{"compound": "Heusler Co2TiGa", "method": "r²SCAN0", "cell length a [Å]": 5.891, "expt.": "a = 5.85 Å"}
{"compound": "alpha-BeSO4", "method": "revPBE", "cell length a [Å]": 4.681, "unit cell dimension c [Å]": 7.029, "expt.": "a = 4.49, c = 6.9 Å (diffraction)"}